{"formula": "Pb₂TlBr₅", "sg": "I4/mcm, No. 140", "xc": "r²SCAN+rVV10", "incompressibility [GPa]": 25}
{"formula": "AlMgNaO₃", "sg": "C2/m, No. 12", "xc": "r2SCAN meta-GGA", "G [GPa]": 118.2, "elastic modulus [GPa]": 283}
{"formula": "inverse spinel Mn2FeO4", "sg": "Imma", "xc": "GGA-PBE", "maximum atomic magnetic moment μ_max [Bohr magnetons]": 3.54, "magnetization [T]": 0.15, "abs(P(EF)) [%]": 92, "energy of the lowest non-ferromagnetic order relative to the ferromagnetic state [meV per magnetic atom]": -181, "expt.": "Mn2FeO4 (spinel): saturation moment per atom = 0.221 μB"}
{"formula": "AlAgS₂", "sg": "P3m1, No. 156", "xc": "r2SCAN meta-GGA", "volumetric mass density [g/cm³]": 4.50, "decomposition energy ΔEd (compound minus competing phases) [meV atom⁻¹]": 74, "cohesive energy (E_coh) [eV atom⁻¹]": 3.93, "expt.": "AlAgS2 (chalcopyrite, I-42d): density = 3.94 g/cm³"}
{"formula": "CrGaSe₃", "sg": "Pnma, No. 62", "xc": "HSE06 hybrid DFT", "theoretical energy band gap [eV]": 1.92}
{"formula": "BaFeF4", "sg": "Cmc21", "xc": "r2SCAN meta-GGA", "magnetization M [μ_B/atom]": 0.00}
{"formula": "InScF₆", "sg": "R3̄, No. 148", "xc": "GGA-PBE", "volumetric mass density [g/cm³]": 3.30, "decomposition energy ΔEd (compound minus competing phases) [meV atom⁻¹]": 0, "cohesive energy (E_coh) [eV atom⁻¹]": 4.90}
{"formula": "ZnPt₂Rh₆W", "sg": "P4/mmm, No. 123", "xc": "r2SCAN meta-GGA", "incompressibility [GPa]": 262}
{"formula": "Fr4Sn2S5", "sg": "Cmc21", "xc": "HSE06 hybrid DFT", "theoretical smallest valence-to-conduction band separation at the same k-point [eV]": 3.06}
{"formula": "BiPt₂Sb", "sg": "P6̄m2, No. 187", "xc": "r2SCAN meta-GGA", "magnetization M [μ_B/atom]": 0.00}
{"formula": "HfSeS", "sg": "R3m, No. 160", "case": "start: r²SCAN", "xc": "GW (G0W0 from r²SCAN)", "theoretical energy band gap [eV]": 1.83}
{"formula": "ZnI₂O₆", "sg": "P2₁, No. 4", "xc": "HSE06 hybrid DFT", "theoretical smallest valence-to-conduction band separation at the same k-point [eV]": 4.69, "theoretical Eg (with SOC) [eV]": 4.58, "expt.": "optical gap = 3.9 eV (at room temperature, by optical absorption)"}